Simulation summary

At the r²SCAN level, MoP2 (Cmc21, #36) (-0.5% uniaxial strain along [100]) shows a d_max from Mo to its first coordination shell of 2.509 angstrom and an average Poisson strain of 0.103 %.
At the optPBE-vdW level, MgAgGaSe2S (P1, #1) shows a formation energy from the elements of -0.79 eV atom⁻¹.
According to MS-PBEl, LaZr2Ga2 (I4/mmm) has a density of states N(E) averaged over approximately E_F ± 0.2 eV of 1.163 states/eV per atom.
According to BEEF-vdW, FeCoAl2 (Fm-3m) (at 10 GPa) has a frequency of the lowest Γ-point optical mode (negative values denote imaginary frequencies) of 265.5 1/cm.
At the HSE06 level, CdZn2SeTe2 (P2, #3) (+2.4% uniaxial strain along [010], other dimensions held) shows an average nearest-neighbor distance ⟨d_NN⟩ of 2.658 angstrom, a shortest Te nearest-neighbour distance of 2.686 angstrom and a d_max from Te to its first coordination shell of 2.872 angstrom.
At the r²SCAN level, BaCa4Mg (P4/mmm, #123) shows an average volume per atom of 42.8 Å³ per atom.
At the r²SCAN level, HfSiO4 (P21/m, #11) (remark: without LO-TO splitting) shows a maximum zone-center phonon frequency (no LO-TO splitting) of 1034 1/cm. In the lab, HfSiO4 (I41/amd) shows a highest zone-centre phonon of 1018 cm⁻¹ (Raman spectroscopy).
At the r²SCAN level, Al4P3Bi (R3m) shows a formation energy from the elements of -0.46 eV atom⁻¹.
At the HSE06 level, YScNb2O8 (I-4, #82) shows a theoretical band gap E_g of 5.09 eV.
According to MACE-MPA-0 (machine-learned potential), Pt5Au (Cmmm) has an average volume per atom of 16.0 Å³ per atom.
According to GGA-PBEsol, ordered Ba0.5Ca0.5AgP (P-3m1, #164) has a formation energy from the elements of -0.78 eV atom⁻¹.
According to LDA, Cs3OI (Pm-3m) has a formation energy from the elements of -1.49 eV atom⁻¹.